Computed values

At the LDA (VWN) level, ordered Hf0.5Zr0.5Ge (space group P4/mmm, tetragonal) shows a density of states within about 0.2 eV of the Fermi level of 0.251 states/eV per atom and a mean Fermi velocity of 4.064 10⁵ m/s.

Experiment gives MgS (Fm-3m) at ambient pressure a volume of 17.61 Å³/atom (diffraction). At the PET-OMAD-S (machine-learned potential) level, niningerite (MgS) (at 2.5 GPa) shows a volume of 17 Å³/atom.

According to PBE, BaMo2As2 (barium molybdenum arsenide) (space group I4/mmm, tetragonal) has a density of 7.094 g/cm³, a mean distance to the nearest neighbour of 2.757 Å, a lattice constant a of 3.927 Å, a lattice constant c of 14.54 Å and a mean distance from the Mo site to its 8 nearest neighbours of 2.689 Å.

At the PBEsol level, Ca3CdO4 (space group P4/mmm) shows a lowest optical phonon at the zone centre (negative if imaginary) of 98.78 cm⁻¹.

At the LDA level, moncheite (PtTe2) shows a density of states within about 0.2 eV of the Fermi level of 0.414 states/eV per atom, a mean Fermi velocity of 5.982 10⁵ m/s, a shear modulus (Hill average) of 36.93 GPa, a Young's modulus (Hill average) of 94.90 GPa, an elastic constant C11 of 158.6 GPa and an elastic constant C12 of 59.38 GPa.

According to RPBE, a nanosheet of CoCl2 (cobalt chloride) has a largest spin moment on one atom of 2.551 μB.

At the PBEsol level, W2MoCrN4 (tungsten molybdenum chromium nitride) (space group Cm, monoclinic) (-1.5% biaxial strain in the (100) plane) (remark: doubtful) shows a density of states within about 0.2 eV of the Fermi level of 0.561 states/eV per atom.

At the GFN1-xTB (tight binding) level, GeSi2 (space group P-3m1, trigonal) (-1.2% biaxial strain in the (0001) plane) shows an energy relative to the unstrained cell of 3.644 meV/atom and a mean in-plane stress, positive in tension of -2.181 GPa.